Zn2SrP2 (#164) / DD-RSH-CAM with spin-orbit coupling / computed band gap: 1.58 eV; vs measured: band gap 1.7 eV (powder, diffuse reflectance)
CdKAs (#129) / HSE / computed band gap: 0.89 eV
Au3RbCs2As2 (#166) / HSE / computed band gap: 1.82 eV
Cd3Te2Se (#9) / r2SCAN+rVV10 / computed band gap: 1.05 eV
ordered GeSe0.5S0.5 (#2) / r2SCAN+rVV10 / computed band gap: 1.17 eV; vs measured: GeSe0.5S0.5 (alloy, Pnma): band gap 1.38 eV (polarised absorption and photoreflectance)
vanadium trifluoride (VF3) (#167) / HSE / computed band gap: 3.38 eV
Ba2CaP2 (Ibam) / HSE / computed band gap: 1.15 eV
LaGaO3 (Pm-3m) / HSE / computed band gap: 4.74 eV; vs measured: LaGaO3 (Pnma): band gap 4.4 eV
CuCsO (#139) / HSE / computed band gap: 2.46 eV
strontium pyroniobate (Sr2Nb2O7) (#63) / r²SCAN / computed band gap: 2.81 eV; vs measured: Sr2Nb2O7 ((110) layered perovskite, Cmc21): band gap 4.1 eV
InRbTe (#62) / HSE / computed band gap: 1.34 eV
NaKS2O7 (#2) / HSE / computed band gap: 7.63 eV
PbNbF6 (C2/m) / r²SCAN / computed band gap: 0.66 eV
ordered ZnSe0.5S0.5 (#122) / r²SCAN / computed band gap: 2.22 eV
LiSi3P3 (#26) / HSE / computed band gap: 1.58 eV
zinc-blende CdSe (F-43m) / HSE / computed band gap: 1.52 eV; vs measured: band gap 1.7 eV (zincblende, 300 K)
AlYTe3 (#36) / r2SCAN+rVV10 / computed band gap: 1.27 eV
CuPt-ordered Ga2AsP (R3m) / HSE / computed band gap: 1.86 eV; vs measured: GaP0.5As0.5 (alloy, F-43m): band gap 2.05 eV
BeCaSbH (#156) / HSE / computed band gap: 1.87 eV
V3NaO7 (#5) / HSE / computed band gap: 2.05 eV
GeSe (R-3m) / HSE / computed band gap: 0.23 eV; vs measured: GeSe (Pnma): band gap 1.0 eV (single crystal, optical absorption)
Bi2Ra5O2 (#123) / HSE / computed band gap: 0.74 eV
Sb2O5 (C2/c) / HSE / computed band gap: 2.40 eV; vs measured: Sb2O5 (phase not stated): band gap 3.0 eV (anodic passive film on the metal)
Ga2Sr3O6 (#2) / HSE / computed band gap: 4.34 eV
monoclinic NiP2 (C2/c) / HSE / computed band gap: 1.08 eV; vs measured: band gap 0.5 eV (monoclinic, polycrystal, thermal gap extrapolated to 0 K, resistivity vs temperature)
Mg4HgO5 (C2/m) / HSE / computed band gap: 2.84 eV
CsGe3As3 (Pnma) / r2SCAN+rVV10 / computed band gap: 1.07 eV
ilmenite-type MnSnO3 (R-3) / r2SCAN+U / computed band gap: 1.55 eV
MoY2O6 (#19) / HSE / computed band gap: 3.93 eV
BaYSi4N7 (P63mc) / HSE / computed band gap: 4.24 eV; vs measured: optical gap 4.9 eV (for creating an exciton, at an unstated temperature, by diffuse reflectance)
Cr3Zn3O8 (#166) / HSE / computed band gap: 0.28 eV
AlScTe3 (#40) / HSE / computed band gap: 1.37 eV